Calculated properties

titanium dioxide(B) in C2/m, +1.5% [001] uniaxial strain by rigid-ion Morse (force field) (remark: doubtful: it relaxed to a cell whose proportions differ from the given one's by over 8%) → ΔE vs. the undeformed cell 0.637 meV atom⁻¹, uniaxial stress (tension positive) 0.977 GPa
orthorhombic PbSi5C6 in Pmm2 by EV93 (remark: doubtful) → electron band mass 0.41 mₑ
AgI in Fm-3m by r²SCAN → compression modulus 39 GPa [lab value: bulk modulus = 26 GPa (B1, 298 K, high-pressure phase, extrapolated to zero pressure, Birch-Murnaghan fit with K0' assumed 5.4, high-pressure X-ray diffraction)]
hexagonal LiMgP (lithium magnesium phosphide) in P63mc by HLE16 → hole effective mass (harmonic mean over directions) 0.640 mₑ
IrNiCu in P3m1 by GGA-PBEsol → magnetic moment 0.2 μ_B/atom
CaIrO3-type magnesium metagermanate, ε_biax = +1% in the (010) plane by GGA-PBEsol (remark: without LO-TO splitting) → highest phonon wavenumber at q = 0 (without LO–TO splitting) 706 cm^-1 [lab value: unstrained MgGeO3 (R-3): highest zone-centre phonon = 722 cm⁻¹ (powder, Raman and infrared spectroscopy)]
rhombohedral Ba2BiSbO6 in R-3, ε_biax = -2% in the (0001) plane by GGA-PBEsol → lowest zone-centre optic mode frequency (negative when imaginary) -64.46 cm^-1, average high-frequency dielectric constant 5.473, n∞ (orientational average) 2.339, refractive index difference ne − no -0.002
Ruddlesden-Popper Ba2SnO4 in I4/mmm, -1% uniaxial strain along [001] by GW (G0W0@HSE06) → calculated energy gap 5.1 eV
In4N3P in Cm by r²SCAN → heat of formation 0.0 eV/atom
WZ gallium arsenide by rev-vdW-DF2 → volume per atom 23 Å^3/atom [lab value: GaAs (F-43m): volume = 22.59 Å³/atom (diffraction)]
tetragonal Rb2Ba2BiSb (rubidium barium bismuth antimonide) in P-4m2, at the lattice parameters of K2Ba2BiSb by HSE (remark: without LO-TO splitting) → highest phonon wavenumber at q = 0 (without LO–TO splitting) 116 cm^-1
tetragonal ordered Zn2BiI0.5Br0.5 in I-4 by M06-SX → calculated energy gap 0.9 eV
tetragonal VRe2 intermetallic in I4/mmm by PET-OMat-S (machine-learned potential) → heat of formation -0.2 eV/atom
trigonal RbK2Cl3 (rubidium potassium chloride) in P-3m1 by r2SCANh → calculated direct band gap 6.316 eV
NbRuRhPt in Pmmm by r2SCAN+SOC → density of states within about 0.2 eV of the Fermi energy 0.488 states/eV per atom, mean Fermi speed 5.382 10⁵ m/s
tetragonal Ge2Si in I-4m2 by PBEsol on HSE06 bands + SOC (remark: doubtful) → electron mobility (directional average, 300 K) 960.3 cm²/(V s), μe in the basal plane at 300 K 1297 cm²/(V s)